Computed values

DFT-LDA predicts that Ge2BiSbSe5 (R3m) has a V/N of 24.6 Å³ per atom.
r2SCAN meta-GGA gives gittinsite (CaZrSi2O7) a V/N of 12.4 Å³ per atom. When it is measured, the volume is 12.38 Å³/atom (diffraction).
PET-OMat-S (machine-learned potential) gives Cd2Hg2ZnTe5 (No. 44) a V/N of 35.1 Å³ per atom.
r2SCAN meta-GGA predicts that Zn2In3 (P-3m1) has a V/N of 22.9 Å³ per atom.
DFT (PBEsol) predicts that GaAlB2As4 (No. 6) has a V/N of 18.0 Å³ per atom.
DFT (PBEsol) predicts that Ti3InZn2 (No. 123) has a V/N of 16.0 Å³ per atom.
HSE06+D3(BJ) predicts that InGaSTe (No. 164) (-1% biaxial strain parallel to (0001)) has a V/N of 26.3 Å³ per atom.
r²SCAN+D3(BJ)-ATM gives Sc5Ga3N8 (P4mm) a V/N of 10.7 Å³ per atom.
r²SCAN+D3(BJ) gives CaC2N2Se2 (No. 15) (under uniaxial strain of +3.6% in the [010] direction) a V/N of 18.6 Å³ per atom.
Hartree-Fock+SOC gives tin nitride (Sn3N4) (No. 62) a V/N of 12.8 Å³ per atom.
MACE-MPA-0 (machine-learned potential) predicts that SrNiPtZn2 (Cmcm) has a V/N of 19.2 Å³ per atom.
r2SCAN meta-GGA gives Ag2ZnSiS2Se2 (Fmm2) a V/N of 22.4 Å³ per atom.
rVV10 predicts that TaSn3Se8 (No. 10) has a V/N of 26.5 Å³ per atom.
DFT (PBEsol) gives Na2Li2Cl3Br (P4/mmm) a V/N of 20.4 Å³ per atom.
DFT (PBEsol) gives chalcopyrite beryllium silicon nitride a V/N of 8.4 Å³ per atom. In the lab, BeSiN2 (Pna21) shows a volume of 8.36 Å³/atom (diffraction).
r²SCAN+SOC gives SrPbP (No. 129) (external pressure of 4.5 GPa) a V/N of 27.5 Å³ per atom.